Calculated properties

With r²SCAN, we obtain for Y₃S₄ in I4̄3d a density of 4.56 g/cc, an energy relative to competing phases of 101 meV per atom, a cohesive energy of 5.74 eV atom⁻¹ and an electronic DOS g(EF) of 0.63 per eV per atom. Calculations on MgAl₂O₄ in Imma with r²SCAN yield a bulk modulus B of 211 GPa. When MgAl2O4 (cubic spinel, Fd-3m) is measured, the bulk modulus is 200 GPa (Brillouin spectroscopy).